With HSE06@PBE, we obtain for a sheet of ZrSnS4 (+0.75% uniaxial strain in its plane, at right angles to a shortest lattice vector) an ionization potential (IP) of 7.11 eV.
With BLYP, we obtain for β-NiAl a V/N of 12.6 Å3/atom. In the lab, it shows a volume of 11.96 Å³/atom (diffraction).